First-principles data

LiAg3Ir2O6 in C2/m (-3% uniaxial strain along [010]) was studied in GGA-PBEsol, where its calculated band gap equals 0.00 eV.
MnFePtPd in Cmmm, #65 (+1% biaxial strain in the (001) plane) was studied in GGA-PBEsol, where its calculated band gap equals 0.00 eV.
In4O4SeS in P-6m2, #187 (-0.5% biaxial strain in the (0001) plane) was studied in PBE0, where its calculated band gap equals 0.58 eV.
IrAg2Ni in Pmm2, #25 (at 12 GPa) was studied in GGA-PBE, where its calculated band gap equals 0.00 eV.
Within TASK, Fe2Si3 in P-4c2 (+1.5% uniaxial strain along [100]) is found to have a calculated band gap of 0.24 eV.
ordered CdSe0.8Te0.2 in I-4m2, #119 was studied in PBE0, where its calculated band gap equals 2.01 eV. In the lab, CdSe0.8Te0.2 (alloy, P63mc) shows a band gap of 1.56 eV (film, optical absorption).
Within PBEsol+U, SrTiO3 in Pm-3m, #221 (at 20 GPa) is found to have a calculated band gap of 2.18 eV. Measurements on SrTiO3 (Pm-3m) at ambient pressure find a band gap of 3.2 eV (298 K).
Within HSEsol, ordered Sc0.5In0.5N in P3m1, #156 (-3% biaxial strain in the (0001) plane, other dimensions held) is found to have a calculated band gap of 2.66 eV.
Al3NPSb in Cm, #8 (+1% uniaxial strain along [100]) was studied in GGA-PBEsol, where its calculated band gap equals 0.00 eV.
Within GW (G₀W₀@LDA), HfZrO4 in P-4m2 is found to have a calculated band gap of 6.15 eV.
Zr2NbN3 in Fmmm, #69 was studied in GGA-PBE, where its calculated band gap equals 0.00 eV.
wurtzite InSb in P63mc, #186 was studied in GGA-PBE, where its calculated band gap equals 0.00 eV. As measured, InSb (F-43m) has a band gap of 0.17 eV (298 K).
ordered Ba0.25Ca0.75O in C2/m, #12 (-0.75% biaxial strain in the (010) plane) was studied in HSE06@PBE, where its calculated band gap equals 4.71 eV.
Within PW91, a sheet of ordered InTe0.5Se0.5 (+2% biaxial strain in its plane) is found to have a calculated band gap of 0.94 eV.
Within PBE0, In2Ga2P2SbAs in Pm (Pm order with 62% unlike pairs) is found to have a calculated band gap of 1.41 eV.
Within GGA-PBE, beta-Sn3N4 in P63/m (+3% biaxial strain in the (0001) plane) is found to have a calculated band gap of 0.00 eV. In the lab, unstrained Sn3N4 (γ, spinel, Fd-3m) shows a band gap of 1.6 eV (direct, approximate).
ScNbH2 in Pmmm (+3.6% biaxial strain in the (100) plane) was studied in GGA-PBEsol, where its calculated band gap equals 0.00 eV.
Within DFT-LDA, PtAuNi2Si2 in P3m1, #156 (-1% biaxial strain in the (0001) plane) is found to have a calculated band gap of 0.00 eV.
Within GGA-PBE, TiWO5 in I4mm, #107 is found to have a calculated band gap of 0.75 eV.
layered hexagonal ScN (-2% uniaxial strain along [0001]) was studied in AM05, where its calculated band gap equals 0.27 eV. Measurements on unstrained ScN (Fm-3m) find a band gap of 0.9 eV.
Within HSE06@PBE, AlB7N8 in Fmm2, #42 is found to have a calculated band gap of 5.05 eV.
Within GGA-PBEsol, ordered InTe0.5S0.5 in Ima2, #46 (+2% uniaxial strain along [100], other dimensions held) is found to have a calculated band gap of 0.00 eV.
A sheet of CrPS4 (+1% biaxial strain in its plane) was studied in HSE06 hybrid DFT, where its calculated band gap equals 2.18 eV.
Within GGA-PBEsol, Ni6InBi in Pmm2 is found to have a calculated band gap of 0.00 eV.
Within PBEsol0, ordered Ga0.25Al0.75N in P-43m, #215 (+3.6% shear strain between [001] and [110]) is found to have a calculated band gap of 5.12 eV. As measured, Ga0.25Al0.75N (alloy, wurtzite, P63mc) has a band gap of 5.25 eV (film, 300 K, deep-UV photoluminescence).
A sheet of HfS2 (-1.5% biaxial strain in its plane) was studied in LDA (VWN), where its calculated band gap equals 0.98 eV.
Within HSE03, α-FeSO4 is found to have a calculated band gap of 3.51 eV.
Within GGA-PBE, AsGaAlP3 in P3m1, #156 (on the lattice of InGaAlP3) is found to have a calculated band gap of 0.00 eV.
zinc-blende SiGe in F-43m (+1% biaxial strain in the (001) plane, other dimensions held) was studied in PBE0, where its calculated band gap equals 1.67 eV. As measured, Si0.5Ge0.5 (alloy, amorphous) has an optical gap of 1.45 eV (film, hydrogenated a-Si,Ge:H, about 50 at.% Ge, glow discharge, Tauc plot).
Within AM05, LaY3O6 in P3m1, #156 is found to have a calculated band gap of 4.05 eV.
Within GGA-PBE, SnWO5 in Pmn21, #31 (-4.5% biaxial strain in the (010) plane, other dimensions held) is found to have a calculated band gap of 0.95 eV.
Within r2SCANh, Pb2CuO2Br in R-3m, #166 is found to have a calculated band gap of 2.66 eV.